First-principles data

ordered Hg<sub>2</sub>Sn<sub>0.5</sub>Ge<sub>0.5</sub>Se<sub>4</sub> in C2, uniaxial strain ε = +1.2% along [010] by PBE+rVV10L => theoretical direct gap E<sub>g</sub>,dir 0.283 eV
CoAgAl2 in P4/mmm, -1% uniaxial strain along [001] by r2SCAN => V/N 14 Å3/atom
KO3Br in R3m, -1% biaxial strain in the (0001) plane by PBE+D3 => theoretical direct gap E<sub>g</sub>,dir 3.524 eV
ZnGeTi2O6 in R3, -3% biaxial strain in the (0001) plane by PET-MAD-S 1.6 (machine-learned potential) => V/N 11 Å3/atom
γ-ZrH by PBE => ρ<sub>calc</sub> 5.884 g/cc, average nearest-neighbour interatomic distance 2.041 angstrom, unit cell dimension a 3.223 angstrom, lattice parameter c 5.011 angstrom, average of the 4 shortest interatomic distances from the Zr site 2.041 angstrom; vs expt.: a = 3.243, c = 4.948 Å (diffraction)
B2 TiCu in Pm-3m by PBE => magnetic moment per atom 0.4 μB per atom
CoNi3Si8 in Cmmm, +0.8% uniaxial strain along [010] by r2SCAN => V/N 13 Å3/atom
InGaZnO<sub>4</sub> in R3m by PBEsol => theoretical E<sub>g</sub> 1.1 eV; vs expt.: InGaZnO4 (R-3m): band gap 3.5 eV (single crystal)
ordered Ge<sub>0.25</sub>Si<sub>0.75</sub> in P-4m2 by LDA (remark: without LO-TO splitting) => maximum zone-center phonon frequency (no LO-TO splitting) 490 cm-1; vs expt.: Ge0.25Si0.75 (diamond-type random alloy, Fd-3m): highest zone-centre phonon 502 cm⁻¹ (film, 300 K, Raman scattering)
Mg<sub>2</sub>CrO<sub>4</sub> in I4/mmm by PBE => ΔE<sub>f</sub> -2.0 eV atom⁻¹
InGaCdO<sub>4</sub> in R3m by PBEsol (remark: without LO-TO splitting) => maximum zone-center phonon frequency (no LO-TO splitting) 602 cm-1
ordered In<sub>0.5</sub>Ga<sub>0.5</sub>Sb in P3m1 by PBE (remark: without LO-TO splitting) => maximum zone-center phonon frequency (no LO-TO splitting) 209 cm-1
Ru<sub>3</sub>Ga in I4/mmm by PET-OMat-S (machine-learned potential) => C44 102.7 GPa, Poisson's ratio (Voigt–Reuss–Hill average) 0.370
Al7Ga2P3As6 in Cm, -1.5% uniaxial strain along [100] by LDA => harmonic mean of the directional hole effective masses 0.231 m0
Nb2CSi in Pmmn by PET-MAD-S 1.6 (machine-learned potential) => V/N 14 Å3/atom
YAlO3 in R-3c by PBEsol => lowest q = 0 optical phonon frequency ν<sub>opt</sub> (minus sign if imaginary) 12.53 cm-1, average high-frequency dielectric constant 4.278, directionally averaged long-wavelength refractive index 2.068, Δn (n<sub>e</sub> − n<sub>o</sub>) -0.048; vs expt.: YAlO3 (Pnma): refractive index 1.95 (298 K, Ce-activated), size of the birefringence 0.017 (single crystal, at 589 nm); YAlO3 (orthorhombic distorted perovskite (Pbnm), Pnma): electronic permittivity 3.625 (single crystal, along b, 300 K, spectroscopic ellipsometry)
La<sub>2</sub>ScHf in Pmm2 by PET-OMat-S (machine-learned potential) => shear modulus (VRH average) 22.04 GPa, Hill-averaged Young's modulus 56.00 GPa, Poisson's ratio (Voigt–Reuss–Hill average) 0.270, isotropic aggregate V<sub>P</sub> 3.126 km s⁻¹, transverse sound velocity v<sub>t</sub> of the polycrystalline aggregate 1.754 km s⁻¹, Debye temperature from elastic constants 189.1 K
ordered Na<sub>0.25</sub>Li<sub>1.75</sub>O in Cm, -0.5% (010) biaxial strain by PBEsol => theoretical E<sub>g</sub> 4.4 eV
CdHgSbCl in P3m1, pressure: 0.5 GPa by revPBE+D3(BJ) => electronic DOS in a window of about ±0.2 eV centered on the Fermi energy 0.227 states/eV per atom
ordered Ge<sub>0.25</sub>Sn<sub>0.75</sub>O<sub>2</sub> in P3 by PBEsol => V/N 22 Å3/atom
HfSe<sub>2</sub> in Fm-3m by r2SCAN => electronic DOS in a window of about ±0.2 eV centered on the Fermi energy 0.229 states/eV per atom, average Fermi velocity 4.693 10⁵ m/s
Sn<sub>3</sub>SSe<sub>5</sub> in P3m1 by rev-vdW-DF2 => ΔE<sub>f</sub> -0.4 eV atom⁻¹
Nd<sub>2</sub>CuO<sub>4</sub> in I4/mmm, -0.75% (001) biaxial strain by r2SCAN => V/N 13 Å3/atom; vs expt.: unstrained Nd2CuO4 (I4/mmm): volume 13.45 Å³/atom (20 K, diffraction)
Hf<sub>2</sub>SiN<sub>4</sub> in Fd-3m, constrained to the Ge<sub>2</sub>SiN<sub>4</sub> lattice by MACE-MPA-0 (machine-learned potential) => isotropic aggregate V<sub>P</sub> 8.054 km s⁻¹, transverse sound velocity v<sub>t</sub> of the polycrystalline aggregate 3.661 km s⁻¹, Debye temperature from elastic constants 578.2 K
HfSiCSn in P3m1 by PBEsol => electronic DOS in a window of about ±0.4 eV centered on the Fermi energy 0.548 states/eV per atom
NbWC in P3m1, +1% uniaxial strain along [11-20] by PBEsol => average lateral strain -0.226 %
ordered AlP<sub>0.5</sub>As<sub>0.5</sub> in R3m by PBEsol (remark: doubtful: it includes the strain energy of another functional's geometry) => energy per atom referenced to the P3m1 structure -0.92 meV atom⁻¹
Si6C5Ge in P3m1 by rev-vdW-DF2 (remark: doubtful) => electronic DOS in a window of about ±0.4 eV centered on the Fermi energy 0.153 states/eV per atom
B<sub>2</sub>NP in R3m by B3LYP => theoretical E<sub>g</sub> 1.9 eV
MnPtSe<sub>2</sub> in P-3m1, constrained to the MnPtTe<sub>2</sub> lattice by PBE => magnetic moment per atom 0.0 μB per atom
Au2CuSn in P21/m by PBEsol => V/N 17 Å3/atom
RbPbCl<sub>3</sub> in Pm-3m, pressure: 2 GPa by PBE => V/N 35 Å3/atom